Simulation summary

Mn4Al13Si4 in I-4m2 by r2SCAN+rVV10 (remark: doubtful: the run may have ended in a false, metastable or unconverged electronic or spin state) → max. atomic spin moment ms 0.698 Bohr magnetons
hexagonal holmium oxide by PBEsol (remark: not the ground state) → max. atomic spin moment ms 3.839 Bohr magnetons
CoNi4O8 in C2/m by r2SCAN → max. atomic spin moment ms 1.486 Bohr magnetons
KFeFCl2 in P4/mmm by r2SCAN+rVV10 → max. atomic spin moment ms 3.424 Bohr magnetons
double perovskite MgLa2IrO6, (010) facet, thickness t = 11.2 Å by HISS → max. atomic spin moment ms 0.602 Bohr magnetons
Rh2O3(II)-type Fe2O3 in Pbcn by mBEEF → max. atomic spin moment ms 4.185 Bohr magnetons [experiment: Fe2O3 (α, R-3c): ordered moment 4.9 μB (for Fe)]
Mn2ZrWO8 in Cmmm by TASK (remark: not the ground state) → max. atomic spin moment ms 3.907 Bohr magnetons
UPS in P4/nmm by HSEsol → max. atomic spin moment ms 1.823 Bohr magnetons [experiment: ordered moment 1.6 μB (ZrSiS type, for U)]
bismuth selenobromide (BiSeBr), point defect V_Br (q = 0) in a sheet, 36-site supercell by sX-LDA (remark: doubtful: differences from other cells or methods may come from unequal k-meshes, smearings or other settings) → max. atomic spin moment ms 0.079 Bohr magnetons
MnZn2N3 in Cmc21 by r2SCAN+rVV10 (remark: not the ground state) → max. atomic spin moment ms 1.769 Bohr magnetons
MnS6F2 in C2/m by rVV10 (remark: not the ground state) → max. atomic spin moment ms 4.310 Bohr magnetons
molybdenum pentafluoride (MoF5) in C2/c by r2SCAN → max. atomic spin moment ms 0.585 Bohr magnetons
RbFeS2 in C2/m by WC → max. atomic spin moment ms 2.415 Bohr magnetons [experiment: RbFeS2 (C2/c): ordered moment 1.8 μB (powder, for Fe, neutron diffraction)]
MgVO3 in Cmcm by LDA+U → max. atomic spin moment ms 1.028 Bohr magnetons
K2AgVCl6 in P-3m1, (10-10) facet, thickness t = 5.9 Å by HSE06 → max. atomic spin moment ms 1.852 Bohr magnetons
β-nickel pyrophosphate by HSE06 (remark: not the ground state) → max. atomic spin moment ms 1.787 Bohr magnetons